Computed values

r2SCAN+rVV10 predicts that VLiN2 (I-42d) has a V/N of 11.1 A^3/atom.

r2SCAN+rVV10 gives ordered TlI0.5Br0.5 (Cmcm) a V/N of 37.1 A^3/atom.

r2SCAN meta-GGA predicts that Ba6ZnSn3Nb2O18 (I4/mmm) has an E_form of -2.73 eV per atom.

HSE06+D3 predicts that Hg3HfCl6 (C2/m) has a V/N of 26.3 A^3/atom.

HSE06 hybrid DFT gives ThCuNTe (P4/nmm) a theoretical minimum direct energy gap of 1.89 eV.

HSE06 hybrid DFT gives ScCuRa2O4 (P4/mmm) a magnetization M of 0.00 μB per atom.

anisotropic Eliashberg theory in PBEsol predicts that AuMoZr2 (P4/mmm) has a superconducting critical temperature T_c (anisotropic Migdal–Eliashberg) of 1.8 K.

r2SCAN+rVV10 gives HfPr3Sb5 (P6_3/mcm) (remark: 4f levels left out) a theoretical E_g of 0.00 eV.

r2SCAN meta-GGA gives LuLiO2 (Pnma) an E_form of -3.18 eV per atom.

r2SCAN meta-GGA predicts that Nb3ZrC4 (Pm-3m) has a magnetization M of 0.00 μB per atom.

DFT (PBEsol) gives CuZr5Sb3 (P6_3/mcm) a mean linear thermal expansion coefficient at 300 K (full QHA, PBEsol) of 9.6 ppm/K and a degree of compensation of positive thermal expansion by NTE modes at T = 300 K, calculated with PBEsol of 0.0 %.

In experiments on KAg3Se2 (C2/m), the volume is 23.98 Å³/atom (diffraction). r2SCAN meta-GGA predicts that KAg3Se2 (C2/m) has a V/N of 24.2 A^3/atom.